DFT results

crystal; symmetry; system; method; remark; result; experiment
Cd₃Zn₃O₂Te₄; Cm, No. 8; -; PBEsol; -; E_f -0.45 eV atom⁻¹; -
CsInSe₂; C2/c, No. 15; -; HSE06; -; theoretical bandgap energy 2.95 eV; CsInSe2 (phase not stated): band gap 2.81 eV
YNi₃Au₂; P6/mmm, No. 191; -; r2SCAN; -; E_f -0.34 eV atom⁻¹; -
tetragonal SrHfO₃; -; -1.5% (110) biaxial strain; optB88-vdW; -; "strain energy per atom 7.629 meV/atom; avg. in-plane stress (+ = tension) -6.078 GPa"; -
half-Heusler TiIrAs; F4̄3m, No. 216; -; PBE0; -; theoretical bandgap energy 2.21 eV; -
Ba₄Sr₂Te₃S₃; Cm, No. 8; -; LDA; doubtful; electron effective mass m* 0.42 m_0; -
CaHf2Pt2; I4/mmm; -; LDA (VWN); -; D(E) averaged from about 0.2 eV below to about 0.2 eV above EF 0.554 states/eV per atom; -
Cs₂KMoF₆; Fm3̄m, No. 225; -; r²SCAN+D3(BJ)-ATM; -; E_f -2.98 eV atom⁻¹; -
GaAl₂B₂Sb₅; Imm2, No. 44; -; HSE06; -; theoretical bandgap energy 0.62 eV; -
CdHgZnSe₃; Cm, No. 8; -; r²SCAN+D3(BJ); -; E_f -0.57 eV atom⁻¹; -
YCuZnAl₂; I4mm, No. 107; -; PET-MAD-S 1.6 (machine-learned potential); -; E_f -0.49 eV atom⁻¹; -
MgCdSSe; P3m1, No. 156; pressure: 3 GPa; HSE06; -; theoretical bandgap energy 2.33 eV; -
Lu₁₀CuAu; I4/mmm, No. 139; -1.2% [001] uniaxial strain; PET-OMAD-S (machine-learned potential); -; V/N 24.9 A^3/atom; -
TiTa₂Nb₃N₆; P3m1, No. 156; -; r2SCAN; -; E_f -1.38 eV atom⁻¹; -
Sr₂SeTe; R3̄m, No. 166; -; PBEsol; -; "GH 25.07 GPa; Young's modulus (Voigt–Reuss–Hill average) 62.19 GPa; C11 71.02 GPa; C12 20.53 GPa; C13 28.17 GPa"; -
Cd2AlAsN4; Pmn21; -; PET-OMat-S (machine-learned potential); -; bulk modulus B0 137 GPa; -
CaWO4; P2/c; -; PBEsol; doubtful: two programs disagree under PBEsol; total energy with respect to the I41/a structure 4.27 meV/atom; -
Li₂PdGa; F4̄3m, No. 216; -; PBEsol; -; "density ρ 5.812 g/cm³; average distance from each atom to its closest neighbor 2.603 Å; lattice parameter along the a axis 6.011 Å; Ga-site bond length averaged over the 8 nearest neighbours 2.603 Å"; -
InAl₂Se₃; C2/m, No. 12; cell parameters taken from InAl₂Te₃; PET-OMat-S+D3(BJ) (machine-learned potential); -; softest optical mode frequency at q = 0 (negative if unstable) 44.80 cm^-1; -
Si3GeTe4I4; P1; -0.75% biaxial strain in the (010) plane; r²SCAN+D3(BJ); without LO-TO splitting; highest optical phonon frequency at Γ 485 cm^-1; -
4H-Ge; P63/mmc; -1.6% uniaxial strain along [11-20]; PBEsol; -; softest optical mode frequency at q = 0 (negative if unstable) 46.10 cm^-1; -
ScTiMo₄; F4̄3m, No. 216; -; PBEsol; -; V/N 17.0 A^3/atom; -
Sr₂Rh₃Zn; R3̄m, No. 166; -; PBEsol; -; E_f -0.30 eV atom⁻¹; -
As₂Se₃; P3̄m1, No. 164; pressure: 2 GPa; HSE06+D3; -; dilatation ΔV/V -5.207 %; -
rhombohedral LaFeO₃; -; +2.4% (0001) biaxial strain; MACE-MPA-0 (machine-learned potential); -; V/N 12.9 A^3/atom; unstrained LaFeO3 (Pnma): volume 12.14 Å³/atom (275 K, diffraction)
InSbS; P2₁/m, No. 11; -; PBEsol; -; E_f -0.35 eV atom⁻¹; -
BaSrLaNbO6; Cm; -; r2SCAN; -; "Ba–neighbour distance averaged over the 5 closest atoms 2.748 Å; Sr–neighbour distance averaged over the 5 closest atoms 2.585 Å"; -
Ni2In2Sb; P-3m1; -; HSE06; without LO-TO splitting; highest optical phonon frequency at Γ 171 cm^-1; -
Li2GeF6; P-31m; on the lattice of Li2PbF6; RS-DDH; -; theoretical lowest direct band-gap energy E_dir 11.45 eV; -
AgSc4Zr; P4/mmm; on the lattice of MgSc4Zr; r2SCAN; -; "basal-plane resistivity due to electron-phonon scattering at room temperature 80.68 μΩ·cm; ρph(300 K) along c 177.3 μΩ·cm; electron-phonon coupling parameter 0.696; electronic MFP λe (T = 300 K) 1.937 nm"; -
InAlN₂; R3̄m, No. 166; +3.6% (0001) biaxial strain; r2SCAN; without LO-TO splitting; highest optical phonon frequency at Γ 590 cm^-1; -
Fe₂Mn₃Ni; C2/m, No. 12; -; PBEsol; "not the ground state; doubtful"; "density ρ 9.004 g/cm³; average distance from each atom to its closest neighbor 2.414 Å; lattice parameter along the a axis 7.757 Å; b lattice parameter 3.452 Å; unit-cell parameter c 4.888 Å; conventional-cell β 109.2 deg"; -